- C1 Ge1 Sn1 Ti1 in #156: MACE-MPA-0 (machine-learned potential) (remark: doubtful: it relaxed to a cell whose proportions differ from the given one's by over 8%) bulk modulus B 75 GPa
- Ge1 Nb3 Ru3 Si2 Sn1 in #6: PET-OMat-S (machine-learned potential) bulk modulus B 157 GPa
- strontium tin titanium oxide Sr3SnTi2O9 in #164: rigid-ion Morse (force field) bulk modulus B 164 GPa
- Mo2Nb3C2N3 in Amm2: SevenNet-0 (machine-learned potential) bulk modulus B 281 GPa
- BaSe in Fm-3m, on the lattice of BaS: GGA-PBE bulk modulus B 56 GPa; vs experiment: unstrained BaSe (Fm-3m): bulk modulus 41.5 GPa
- cubic perovskite lanthanum aluminate: SevenNet-l3i5 (machine-learned potential) bulk modulus B 196 GPa; vs experiment: LaAlO3 (R-3c): bulk modulus 195.8 GPa (average of Carpenter et al.'s measured elastic constants)
- NbW2Mo intermetallic in #6: GGA-PBE bulk modulus B 259 GPa
- ordered Sn0.5Ge0.5 in #194: DFT-LDA bulk modulus B 60 GPa
- NbW2Re intermetallic in #99: PET-OMat-S (machine-learned potential) bulk modulus B 275 GPa
- titanium tin oxide Ti2Sn3O10 in #136: GGA-PBE bulk modulus B 186 GPa
- hafnium niobium nitride HfNb3N4 in #187: PET-OMAD-S (machine-learned potential) bulk modulus B 278 GPa
- Fe7Al2Ga2 in P-6m2: MACE-MPA-0 (machine-learned potential) bulk modulus B 132 GPa
- cerium monosulfide in #225, lattice parameters set to LaS values: r²SCAN bulk modulus B 64 GPa; vs experiment: unstrained CeS (Fm-3m): bulk modulus 82 GPa (static compression)
- AuPdAl4 intermetallic in #66: PET-OMat-S (machine-learned potential) bulk modulus B 109 GPa
- ordered Na0.5Li0.5BiO3 in #146: MACE-MPA-0 (machine-learned potential) bulk modulus B 87 GPa
- hafnium carbide in #225, lattice parameters set to HfN values: GGA-PBE bulk modulus B 320 GPa; vs experiment: unstrained HfC (B1 NaCl, Fm-3m): bulk modulus 242 GPa (298 K)
- LaAuIn intermetallic in #189: GGA-PBE bulk modulus B 70 GPa
- In2BSb3 in I-4m2: PET-OMat-S (machine-learned potential) bulk modulus B 49 GPa
- aluminum nitride in #194, optimized from the NiAs prototype: MEAM (force field) bulk modulus B 240 GPa; vs experiment: AlN (wurtzite, P63mc): bulk modulus 220 GPa
- AlGaP2 in P4/mmm: r²SCAN bulk modulus B 104 GPa
- ordered In0.5Ga0.5Te in #187: PBE+D3(BJ) bulk modulus B 25 GPa
- zinc gallium aluminum oxide Zn3GaAlO6 in #160: SevenNet-0 (machine-learned potential) bulk modulus B 158 GPa
- Sb in Pm-3m, started as P21/m: GGA-PBEsol bulk modulus B 63 GPa; vs experiment: Sb (R-3m): bulk modulus 38.3 GPa (298 K, isothermal)
- scandium tantalate in #31: SevenNet-l3i5 (machine-learned potential) bulk modulus B 108 GPa
- ordered CdTe0.25Se0.75 in #215: GGA-PBEsol bulk modulus B 49 GPa
- ordered W0.5Mo0.5Se1.75Te0.25 in #156: GFN1-xTB (tight binding) bulk modulus B 54 GPa
- aluminum iron silicide AlFe2Si in #225: GGA-PBEsol bulk modulus B 236 GPa
- pyrite-type titanium dioxide: SevenNet-0 (machine-learned potential) bulk modulus B 233 GPa; vs experiment: TiO2 (rutile, P42/mnm): bulk modulus 222 GPa (K' fixed at 4, high-pressure X-ray diffraction)
- silver titanium molybdenum oxide Ag2TiMoO6 in #123: GGA-PBE bulk modulus B 178 GPa
- titanium carbide in #225, lattice parameters set to HfC values: GGA-PBE bulk modulus B 90 GPa; vs experiment: unstrained TiC (NaCl structure, Fm-3m): bulk modulus 242 GPa (from elastic constants)
- scandium indium aluminum nitride ScInAlN3 in #156, ordered P3m1 structure with 25% unlike-atom pairs: PET-OMAD-S (machine-learned potential) bulk modulus B 201 GPa
- hexagonal diamond Si in P63/mmc: GFN1-xTB (tight binding) bulk modulus B 83 GPa; vs experiment: Si (Fd-3m): bulk modulus 97.9 GPa (diamond anvil XRD)